Computed values

| Crystal | Space group | Functional | Result | expt. |
|---|---|---|---|---|
| ScInS2 | R-3m | r2SCAN+rVV10 | density ρ 4.17 g cm⁻³; energy above the convex hull of competing phases 46 meV per atom; atomization energy per atom 4.77 eV/atom | - |
| Cs2TiBr6 | Fm-3m | r2SCAN+rVV10 | density ρ 4.40 g cm⁻³; energy above the convex hull of competing phases -82 meV per atom; atomization energy per atom 3.47 eV/atom | - |
| BaAg2Ge2 | I4/mmm | r²SCAN | atomic volume 23.0 Å3/atom | volume = 22.42 Å³/atom (diffraction) |
| Ca2SbBr | R-3m | HSE06 | computed band gap E_g 1.54 eV | - |